Within EAM (force field), Mo$_2$CoPtAl$_8$ (No. 146) (-4.5% biaxial strain in the (10-10) plane) is found to have an elastic strain energy of 25.53 meV/atom and an average in-plane stress (tensile positive) of -5.037 GPa. Within WC, CaLaCo4As4 (P4/mmm) is found to have a computed VBM–CBM gap of 0.00 eV. Within mBJ, Hf$_2$GeSiO$_8$ (No. 115) (+1% biaxial strain in the (001) plane) is found to have a directional harmonic mean hole mass ⟨1/m$_h$*⟩⁻¹ of 3.106 m0. Within HSE06, W$_2$MnPtNi$_2$ (No. 99) (-0.8% biaxial strain in the (100) plane) is found to have a computed VBM–CBM gap of 0.00 eV. Within HSE06, CrPt$_2$Zn (No. 123) is found to have a computed VBM–CBM gap of 0.00 eV. Within TM, Pt$_{12}$Ag$_3$Sn (No. 123) (on the lattice of Ni12Ag3Sn) is found to have an electronic density of states near the Fermi level (within about 0.4 eV) of 0.546 states/eV per atom. Mo2RhNi (P4/mmm) was studied in HSE06, where its volume equals 13.5 Å³/atom. Si$_3$GeSn$_2$ (No. 156) was studied in r²SCAN, where its computed VBM–CBM gap equals 0.00 eV. BiTaO$_4$ (No. 141) was studied in PBEsol, where its computed direct gap E$_g$,dir equals 3.307 eV. Experiment gives BiTaO4 (P-1) a band gap of 3.06 eV (powder, UV-vis diffuse reflectance). V$_8$CrMn (No. 12) was studied in HSE06, where its computed VBM–CBM gap equals 0.00 eV. BaAgSn6 (P4/mmm) was studied in MS2, where its electronic density of states near the Fermi level (within about 0.2 eV) equals 0.419 states/eV per atom. MgPd$_5$Cd$_2$ (No. 139) (on the lattice of MgPd5Zn2) was studied in PBEsol, where its electronic density of states near the Fermi level (within about 0.2 eV) equals 0.193 states/eV per atom, its Voigt–Reuss–Hill shear modulus equals 62.66 GPa, its modulus of elasticity (Hill average) equals 172.2 GPa, its elastic stiffness coefficient c$_{11}$ equals 320.6 GPa, its elastic stiffness coefficient c$_{12}$ equals 139.7 GPa and its elastic stiffness coefficient c$_{13}$ equals 220.8 GPa. Pb2Cd2S3Se (R3m) (on the lattice of Pb2Zn2S3Se) was studied in PBEsol (remark: doubtful), where its CBM effective mass equals 0.21 m0. Within rVV10, C$_4$O$_2$Te$_4$ (No. 14) is found to have a volume of 22.5 Å³/atom. GeSn$_6$C (No. 160) was studied in r²SCAN, where its formation energy from the elements equals 0.61 eV/atom. Within PET-MAD-S 1.6 (machine-learned potential), Ta$_5$Sn$_3$ (No. 140) (remark: without LO-TO splitting) is found to have an ω$_{max}$(Γ) of 299 1/cm.